DFT results

Crystal & Symmetry & Case & experiment & Theory & Remark & Result \\
\hline
Sr$_{2}$Bi$_{2}$O$_{5}$ & Pnma & - & - & r2SCAN & - & cohesive energy (E$_{c}$) 4.59 eV/atom \\
TlTaS$_{3}$ & Pnma & geometry: r2SCAN & band gap 0.78 eV (chain structure of edge-sharing double octahedra, powder, optical measurement) & LC-ωPBE & - & calculated E$_{g}$ 5.4 eV \\
LiAlSi2O6 & C2/c & - & formation enthalpy -3055 kJ/mol (α-spodumene) & r²SCAN0 & - & formation energy from the elements -3.1 eV/atom \\
CsTmCdTe$_{3}$ & Cmcm & - & a = 4.457, b = 16.824, c = 11.696 Å (293 K, diffraction, on the paper's own axes) & PBEsol & - & a-axis length 4.413 angstrom; unit-cell parameter b 16.792 angstrom; c-axis length 11.545 angstrom \\
orthorhombic GdAlO$_{3}$ & - & - & bulk modulus 203 GPa (perovskite, adiabatic aggregate value) & optB88-vdW & - & bulk modulus B 192 GPa \\
bcc Li & - & - & volume 21.61 Å³/atom (293 K, diffraction) & r²SCAN+rVV10 & - & volume per atom 21 Å^3/atom \\
CsCl-type HoRh & - & - & - & BEEF-vdW & 4f moments left out & Rh spin moment 0.00 μB \\
RbTbSe$_{2}$ & R$\bar{3}$m & - & - & HSE06+D3 & 4f levels left out & calculated min. direct gap 3.41 eV \\
zircon-type LuPO$_{4}$ & I4$_{1}$/amd & - & shear modulus 73.3 GPa (Hill average of elastic constants measured by Brillouin scattering), Young's modulus 192.1 GPa (Hill average of elastic constants measured by Brillouin scattering), Poisson's ratio 0.31 (Hill average of elastic constants measured by Brillouin scattering), C11 320 GPa (Brillouin scattering), C12 36 GPa (Brillouin scattering), C13 115 GPa (Brillouin scattering) & vdW-DF-cx & - & G$_{iso}$ 72.2 GPa; E$_{iso}$ 188 GPa; ν (polycrystalline) 0.300; elastic stiffness coefficient c$_{11}$ 296 GPa; elastic stiffness coefficient c$_{12}$ 31.5 GPa; elastic stiffness coefficient c$_{13}$ 103 GPa \\
phenacite (Be$_{2}$SiO$_{4}$) & - & - & a = 12.472, c = 8.253 Å & HSE06 & - & a-axis length 12.455 angstrom; c-axis length 8.233 angstrom \\
GdFeO3 & Pnma & - & highest zone-centre phonon 640.5 cm⁻¹ (powder, 80 K, Raman) & r²SCAN+U & without LO-TO splitting & top zone-centre optical mode 649 cm^-1 \\
Tl$_{2}$Hg$_{3}$Te$_{4}$ & C2/c & - & - & optB86b-vdW & - & a-axis length 12.716 angstrom; unit-cell parameter b 7.501 angstrom; c-axis length 13.750 angstrom; angle between the a and c axes 117.68 degrees \\